Computed values

r2SCAN meta-GGA predicts that the (101) face of CaTe2 [No. 58] has an ionization energy of 5.34 eV.

r²SCAN+rVV10 predicts that the (120) face of KVO3 [No. 57] has an ionization energy of 7.20 eV.

r2SCAN meta-GGA predicts that the (110) face of Cd4OS3 [No. 31] has an ionization energy of 6.54 eV.

r²SCAN+rVV10 gives the (11-20) surface of InSnSiAs [R3m] an ionization energy of 4.91 eV.

r²SCAN+rVV10 gives the (001) face of ordered GaSe0.75S0.25 [No. 10] an ionization energy of 5.89 eV.

r2SCAN meta-GGA predicts that the (001) surface of stannite Cu2ZnSiTe4 [I-42m] has an ionization energy of 4.66 eV.

r2SCAN meta-GGA predicts that the (110) face of ZnGa2GeN4 [No. 31] has an ionization energy of 5.92 eV.

r2SCAN meta-GGA predicts that the (11-20) face of ordered Mg0.2Zn0.8S [No. 156] has an ionization energy of 6.35 eV.

r2SCAN meta-GGA predicts that the (101) surface of In2TiO5 [Pnma] has an ionization energy of 6.65 eV.

r²SCAN+rVV10 predicts that the (001) face of Zn2SnSiAs4 [No. 121] has an ionization energy of 4.70 eV.

r²SCAN+rVV10 predicts that the (023) face of karrooite (MgTi2O5) has an ionization energy of 7.14 eV.

r²SCAN+rVV10 gives the (100) surface of NiPSe [Pbcn] (no spin) an ionization energy of 5.40 eV.

r2SCAN meta-GGA predicts that the (131) face of BaSr5O6 [No. 12] has an ionization energy of 3.56 eV.

r2SCAN meta-GGA gives the (101) face of (SF3)(BF4) [No. 62] an ionization energy of 8.95 eV.

r2SCAN meta-GGA gives the (132) surface of CaAlTiN3 [Cmcm] an ionization energy of 5.07 eV.

r²SCAN+D4 predicts that the (100) face of orthorhombic GeS [No. 62] has an ionization energy of 4.96 eV. In the lab, GeS (orthorhombic (GeS-type, Pnma)) shows an ionisation energy of 5.7 eV (photoemission).

r2SCAN meta-GGA gives the (100) surface of Cu2HgTiTe4 [P-42m] an ionization energy of 4.86 eV.

r²SCAN+rVV10 predicts that the (001) face of PdSi4O9N2 [No. 2] has an ionization energy of 6.41 eV.

r2SCAN meta-GGA gives the (010) face of GdTaO3 [No. 38] an ionization energy of 3.44 eV.

DFT (PBEsol) predicts that the (0001) face of Tm3O4F [No. 166] (remark: 4f levels left out) has an ionization energy of 6.48 eV.

r2SCAN meta-GGA predicts that the (11-20) surface of wurtzite BeS [P63mc] has an ionization energy of 6.77 eV.

r2SCAN meta-GGA predicts that the (10-1) face of wollastonite-type CaGeO3 has an ionization energy of 5.98 eV.

r2SCAN meta-GGA predicts that the (201) face of Ag2PdPtS4 [No. 12] has an ionization energy of 5.81 eV.

r2SCAN meta-GGA gives the (211) face of cubic Gd2Ge2O7 an ionization energy of 5.65 eV.